K<sub>2</sub>TiO<sub>3</sub> (potassium metatitanate) (Cmcm, #63) by DFT-r2SCAN -> bulk modulus 62 GPa
ZrS3 (P21/m) by optB86b-vdW -> formation energy -1.3 eV per atom; vs experiment: formation enthalpy -619.8 kJ/mol (powder, assessed value from Chemical Thermodynamics of Zirconium)
In<sub>3</sub>AgSb<sub>2</sub>Te<sub>2</sub> (P-4m2, #115), Cl interstitial (Cl<sub>i</sub>) by the study of a defect (r2SCAN+rVV10, against HSE06's band edges) -> defect formation energy (DFE) with E<sub>F</sub> at the center of the band gap, under defect-favoring growth conditions 1.84 eV, formation energy of the interstitial with the Fermi level at midgap, referenced to the pure element 0.03 eV
GaRu<sub>2</sub>Y<sub>2</sub> (Immm, #71), (001) slab by the study of adsorption in HSE06+D4 (starting from r2SCAN's structures) -> HSE06-D4 E<sub>ad</sub> of H -0.77 eV
Pd4Al3 (R-3) by DFT-r2SCAN -> formation energy -0.8 eV per atom
SnBe<sub>8</sub>Si<sub>8</sub>Sb<sub>15</sub> (C2, #5) by HSEsol -> net magnetization 0.0 μ_B/atom
NbW4 (C2/m), (20-1) surface by DFT-r2SCAN -> work function 4.3 eV
Zn<sub>2</sub>PdCa<sub>2</sub> (Immm, #71), (001) slab by r2SCAN+rVV10 -> E<sub>surf</sub> 0.8 J/m^2
SnAlAgS<sub>4</sub> (I-4, #82) by DFT-r2SCAN -> D<sub>calc</sub> 3.75 g/cm³, formation energy ΔE<sub>cp</sub> relative to the most competing phases 28 meV per atom, cohesive energy per atom 3.77 eV per atom
V<sub>2</sub>BN (Cmcm, #63) by DFT-r2SCAN -> degree of elongation of the equilibrium particle shape 1.01, flatness of the Wulff polyhedron 1.408, weighted surface energy γ̄ (Wulff shape) 1.92 J/m^2, formation energy of a 5 nm nanoparticle -0.941 eV per atom
Pt<sub>2</sub>Rb<sub>2</sub>Ge (P-3m1, #164), ISPIN = 1 by optB86b-vdW -> D<sub>calc</sub> 6.00 g/cm³, DOS at the Fermi level 0.498 per eV per atom
Bi<sub>2</sub>GeTe<sub>4</sub> (R3m, #160) by r2SCAN+rVV10 -> volume 33 Å³ per atom; vs experiment: Bi2GeTe4 (R-3m): volume 29.61 Å³/atom (diffraction)
Al<sub>2</sub>GaP<sub>3</sub> (Cc, #9), neutral Al-site vacancy (V<sub>Al</sub>) by DFT-r2SCAN -> M<sub>tot</sub>(with vacancy) − M<sub>tot</sub>(pristine) 3 μB
PdCoSi (P4/nmm, #129) by revTPSS -> formation energy -0.6 eV per atom
Pt<sub>4</sub>RbSi<sub>4</sub> (I4/m, #87), (110) slab by DFT-r2SCAN -> work function 2.4 eV
dolomite (calcium magnesium carbonate) by r2SCAN+rVV10 -> D<sub>calc</sub> 2.91 g/cm³, formation energy ΔE<sub>cp</sub> relative to the most competing phases -2 meV per atom, cohesive energy per atom 6.03 eV per atom; vs experiment: density 2.8 g/cm³ (dolomite)
TaThC<sub>2</sub> (Pnma, #62) by DFT-r2SCAN -> formation energy -0.6 eV per atom
HfSc<sub>4</sub>N<sub>5</sub> (Immm, #71) by DFT (LDA) -> formation energy -2.3 eV per atom
Bi<sub>2</sub>Sr<sub>3</sub>Se<sub>6</sub> (Cmcm, #63) by HSE06+D3 -> net magnetization 0.0 μ_B/atom
Sr3Nb2O7 (I4/mmm), (103) surface by DFT-r2SCAN -> E<sub>surf</sub> 1.1 J/m^2
MgHfBr6 (R-3) by r2SCAN+rVV10 -> volume 28 Å³ per atom
Ni3Ti-type Pd<sub>3</sub>Hf, species: O2 by DFT-r2SCAN -> −ΔE<sub>rxn</sub> for O<sub>2</sub> uptake 8.35 eV per molecule, O<sub>2</sub> mass uptake (step 1) 2.6 %
Sn<sub>5</sub>Ti<sub>3</sub>Zr<sub>2</sub>O<sub>15</sub> (Pmm2, #25) by DFT-r2SCAN -> D<sub>calc</sub> 5.61 g/cm³, formation energy ΔE<sub>cp</sub> relative to the most competing phases 149 meV per atom, cohesive energy per atom 5.88 eV per atom
Zr<sub>8</sub>BC<sub>7</sub> (Fm-3m, #225) by DFT-r2SCAN -> D<sub>calc</sub> 6.46 g/cm³, cohesive energy per atom 7.49 eV per atom, DOS at the Fermi level 0.184 per eV per atom
InN (indium(III) nitride) (F-43m, #216) by DFT-HSE06 -> calculated band gap 0.5 eV; vs experiment: band gap 0.61 eV (zincblende, direct)
V<sub>3</sub>Ti<sub>2</sub>LiO<sub>8</sub> (R-3m, #166), neutral O-site vacancy (v<sub>O</sub>) by r2SCAN+U -> M<sub>tot</sub>(with vacancy) − M<sub>tot</sub>(pristine) -0.45 μB
1T-tantalum(IV) sulfide by optB86b-vdW -> net magnetization 0.0 μ_B/atom
MoTiB<sub>2</sub> (Amm2, #38), (111) slab by DFT-r2SCAN -> E<sub>surf</sub> 3.2 J/m^2
Ni<sub>6</sub>Gd<sub>3</sub>Si<sub>2</sub> (Im-3m, #229) by DFT-r2SCAN -> D<sub>calc</sub> 8.69 g/cm³, formation energy ΔE<sub>cp</sub> relative to the most competing phases -2 meV per atom, cohesive energy per atom 5.05 eV per atom, DOS at the Fermi level 0.27 per eV per atom
monoclinic MoY<sub>2</sub>O<sub>6</sub>, S interstitial (S<sub>i</sub>) by the study of a defect (r2SCAN, against HSE06's band edges) -> defect formation energy (DFE) with E<sub>F</sub> at the center of the band gap, under defect-favoring growth conditions 2.47 eV, formation energy of the interstitial with the Fermi level at midgap, referenced to the pure element 2.27 eV
Sr16Mn7RhMo8O48 (P1) by r2SCAN+U (remark: the magnetic order is undecided) -> net magnetization 0.0 μ_B/atom
Ca(SCN)<sub>2</sub> (calcium thiocyanate) (C2/c, #15) by r2SCAN+rVV10 -> volume 17 Å³ per atom; vs experiment: volume 17.37 Å³/atom (diffraction)